MgTiGeO5 (space group Amm2), +1.5% biaxial strain in the (100) plane; HSEsol; computed direct gap E$_g$,dir: 4.350 eV
BaPbSr$_2$Hf$_4$O$_{12}$ (space group I4/mmm, #139), +1% biaxial strain parallel to (001), zero out-of-plane strain; PBE0@PBE; computed direct gap E$_g$,dir: 5.968 eV
h-tungstia (space group P6/mmm, #191); HSE06@PBE; computed direct gap E$_g$,dir: 2.913 eV; vs experiment: WO3 (P21/c): smallest direct gap = 3.5 eV (direct optical gap, photoelectrochemical)
chalcopyrite magnesium silicon nitride, -3.6% biaxial strain parallel to (001), zero out-of-plane strain; HSE06@PBE; computed direct gap E$_g$,dir: 5.096 eV; vs experiment: MgSiN2 (Pna21): smallest direct gap = 6.35 eV (film, optical transmittance)
AgLiS (space group Cmcm, #63), (010) in-plane biaxial strain of -2%; HSE06@PBE; computed direct gap E$_g$,dir: 2.338 eV
Mo$_3$S$_4$Te$_2$, 2D form, uniaxial strain of +0.8% parallel to the shortest primitive vector; PBE0@PBE; computed direct gap E$_g$,dir: 2.768 eV
Ga4TeSeS2, sheet; r²SCAN; computed direct gap E$_g$,dir: 1.944 eV
GeSe (germanium(II) selenide), 2D form; HSE06@PBE; computed direct gap E$_g$,dir: 1.247 eV
ordered Hf$_{0.5}$Zr$_{0.5}$O$_2$ (space group Cmmm, #65), ε_[001] = -1.6%, uniaxial; HSE06@PBE; computed direct gap E$_g$,dir: 5.593 eV
In$_2$Ga$_3$Al$_3$N$_8$ (space group Pm, #6), (001) in-plane biaxial strain of -1%; HSE06@PBE; computed direct gap E$_g$,dir: 2.186 eV
LuNaSSe (space group I41md), on the lattice of LuAgSSe; PBE; computed direct gap E$_g$,dir: 2.097 eV
SiO2 (space group P6222), +3% uniaxial strain along [1-100]; HSE06; computed direct gap E$_g$,dir: 7.527 eV; vs experiment: unstrained SiO2 (P42/mnm): optical gap = 8.75 eV (single crystal, 290 K, optical absorption threshold)